{"compound": "Na2HgBr4", "space_group": "Cmmm", "method": "HSE06+BSE", "binding energy E_b of the lowest-energy direct exciton [eV]": 0.954}
{"compound": "trigonal NiCo2Sn2", "space_group": "P3m1", "method": "PBEsol", "elastic constant C33 [GPa]": 322.0, "elastic constant C44 [GPa]": 57.38, "directionally averaged bare plasma frequency [eV]": 3.584, "basal-plane Drude plasma energy ħω_p [eV]": 3.970, "Drude ħω_p (c-axis component) [eV]": 2.648, "ρ_0λ averaged over transport directions [10⁻¹⁶ Ω m²]": 11.89}
{"compound": "AlB2-type HfB2", "system": "+1.5% strain applied along the [11-20] axis", "method": "TPSS", "atomic volume [A^3/atom]": 10, "experimental value": "unstrained HfB2 (P6/mmm): volume 9.90 Å³/atom (diffraction)"}
{"compound": "wurtzite MgSe", "system": "+0.75% strain applied along the [1-100] axis", "method": "PBEsol on HSE06 bands + spin-orbit coupling", "directionally averaged electron mobility at 300 K [cm²/(V s)]": 290.7, "longitudinal electron mobility (parallel to stress, 300 K) [cm²/(V s)]": 302.7, "average μ_e perpendicular to the stress direction at T = 300 K [cm²/(V s)]": 284.7, "μ_p at 300 K (isotropic average) [cm²/(V s)]": 20.10, "hole mobility along the stress direction at 300 K [cm²/(V s)]": 11.38, "average hole mobility perpendicular to the stress at 300 K [cm²/(V s)]": 24.45}
{"compound": "hexagonal Ti3MoN4", "space_group": "P-6m2", "method": "HISS+SOC", "calculated band gap [eV]": 0.0}
{"compound": "Cd2ZnS2Te", "space_group": "I-4m2", "method": "HSE06", "calculated smallest direct gap [eV]": 1.520}
{"compound": "orthorhombic CaYGaSi", "space_group": "Amm2", "method": "PBEsol", "ρ(300 K) [μΩ-cm]": 62}
{"compound": "rhombohedral Ba2SrV2O8", "space_group": "R-3m", "method": "DD-RSH-CAM", "calculated smallest direct gap [eV]": 7.504}
{"compound": "tetragonal YNi2Si2", "space_group": "I4/mmm", "system": "(110)-plane biaxial strain: +2%, cell clamped out of plane", "method": "PBEsol", "min. optical phonon freq. at Γ (imag. as negative) [cm^-1]": 127.2}
{"compound": "cubic Si", "space_group": "Ia-3", "method": "PET-MAD-S 1.6 (machine-learned potential)", "atomic volume [A^3/atom]": 18, "experimental value": "volume 18.26 Å³/atom (diffraction)"}
{"compound": "hexagonal Zr6Ga2Al", "space_group": "P-62m", "method": "r²SCAN", "formation energy per atom [eV per atom]": -0.4}
{"compound": "hexagonal Sc3O", "space_group": "P6322", "method": "PBEsol", "atomic volume [A^3/atom]": 17}
{"compound": "rhombohedral In2Al3P5", "space_group": "R-3m", "method": "PBEsol", "formation energy per atom [eV per atom]": -0.2}
{"compound": "orthorhombic SrO2", "space_group": "Immm", "method": "PBEsol", "min. optical phonon freq. at Γ (imag. as negative) [cm^-1]": 183.7}
{"compound": "rhombohedral AgTaF6", "space_group": "R-3m", "method": "PBEsol", "atomic volume [A^3/atom]": 14, "experimental value": "AgTaF6 (P42/mcm): volume 14.98 Å³/atom (diffraction)"}
{"compound": "orthorhombic Ba2SrCaO8", "space_group": "Immm", "method": "PBEsol", "highest Γ-point phonon frequency of the simulation cell [cm^-1]": 931.4}